Simulation summary

GaAlBi2 (space group I-42d); r²SCAN (remark: doubtful; metallic, and in good metals electrons carry most of the heat; the lattice part leaves out scattering by electrons, so may be too high); phonon thermal conductivity along the c-axis at 300 K 19.67 W/m·K
platinic oxide (PtO2) (space group P6_3mc), -1% (0001) biaxial strain; rev-vdW-DF2 (remark: doubtful); phonon thermal conductivity along the c-axis at 300 K 3.060 W/m·K
Ag2MgS4Si (space group P-42m); r²SCAN (remark: doubtful); phonon thermal conductivity along the c-axis at 300 K 0.844 W/m·K
MgSe7Zn6 (space group R3m); r²SCAN (remark: doubtful); phonon thermal conductivity along the c-axis at 300 K 11.66 W/m·K
wurtzite CdTe (space group P63mc), at 2 GPa; GGA-PBEsol (remark: doubtful: two programs disagree under PBEsol); phonon thermal conductivity along the c-axis at 300 K 4.074 W/m·K [measured: CdTe (zincblende, F-43m) at ambient pressure: thermal conductivity = 0.0628 W/(cm K) (approximate)]
N2OZr2 (space group I4/mmm); GGA-PBEsol (remark: doubtful); phonon thermal conductivity along the c-axis at 300 K 13.89 W/m·K
calcium dibromide (CaBr2) (space group R-3m); r2SCAN+D3(BJ) (remark: doubtful: two programs disagree under rev-vdW-DF2); phonon thermal conductivity along the c-axis at 300 K 0.953 W/m·K
In6AlAs6P (space group R3m); r²SCAN (remark: doubtful); phonon thermal conductivity along the c-axis at 300 K 12.40 W/m·K
ZnSiN2 (space group R-3m), at 8 GPa; GGA-PBEsol (remark: doubtful); phonon thermal conductivity along the c-axis at 300 K 8.536 W/m·K
Na5CuSb2 (space group R-3m); GGA-PBEsol (remark: doubtful: two programs disagree under PBEsol); phonon thermal conductivity along the c-axis at 300 K 0.735 W/m·K
chalcopyrite CGSe; r²SCAN (remark: doubtful: two programs disagree under PBEsol); phonon thermal conductivity along the c-axis at 300 K 9.353 W/m·K
AgCd2GaS4 (space group I-42m); GGA-PBEsol (remark: doubtful: two programs disagree under PBEsol); phonon thermal conductivity along the c-axis at 300 K 3.005 W/m·K
ordered Cd0.75Zn0.25Se0.75Te0.25 (space group P3m1); r²SCAN (remark: doubtful); phonon thermal conductivity along the c-axis at 300 K 5.766 W/m·K
MgZn3Se2Te2 (space group P3m1); r²SCAN (remark: doubtful); phonon thermal conductivity along the c-axis at 300 K 6.602 W/m·K
HgS2TeZn2 (space group P3m1); r²SCAN (remark: doubtful); phonon thermal conductivity along the c-axis at 300 K 1.308 W/m·K
ordered Cd0.5Hg0.5O (space group R-3m); GGA-PBEsol (remark: doubtful); phonon thermal conductivity along the c-axis at 300 K 12.88 W/m·K
anatase titanium(IV) oxide; GGA-PBEsol (remark: doubtful: two programs disagree under PBEsol); phonon thermal conductivity along the c-axis at 300 K 6.272 W/m·K [measured: TiO2 (I41/amd): thermal conductivity = 4.3 W/(m K) (film, 345 nm, along c, 295 K, time-domain thermoreflectance)]
aluminium monoxycarbide (Al2CO) (space group P-4m2); r²SCAN (remark: doubtful); phonon thermal conductivity along the c-axis at 300 K 39.16 W/m·K
Cd5SSe2Te2 (space group R3m); GGA-PBEsol (remark: doubtful); phonon thermal conductivity along the c-axis at 300 K 3.083 W/m·K
HgCd5Se2Te4 (space group P3m1); r²SCAN (remark: doubtful); phonon thermal conductivity along the c-axis at 300 K 1.330 W/m·K
ordered Mg0.5Cd0.5CN2 (space group R-3m), superlattice with 1/1 periodicity; r²SCAN (remark: doubtful: two programs disagree under PBEsol); phonon thermal conductivity along the c-axis at 300 K 6.965 W/m·K
AgAl3Bi2Te2 (space group P-4m2); GGA-PBEsol (remark: doubtful: two programs disagree under PBEsol); phonon thermal conductivity along the c-axis at 300 K 2.373 W/m·K
ordered Ga0.5Al0.5As0.5Sb0.5 (space group P3m1); GGA-PBEsol (remark: doubtful: two programs disagree under PBEsol); phonon thermal conductivity along the c-axis at 300 K 21.08 W/m·K
BeGa2N4Si (space group I-42m); GGA-PBEsol (remark: doubtful: two programs disagree under PBEsol); phonon thermal conductivity along the c-axis at 300 K 83.37 W/m·K